compound	space group	method	net magnetization [Bohr magnetons per atom]	measured
Co2CrFe3O8	R-3m, No. 166	DFT-PBE	0.64	CoFe1.5Cr0.5O4 (alloy, Fd-3m): saturation moment per atom 0.416 μB (5 K, SQUID hysteresis loop to 5 T)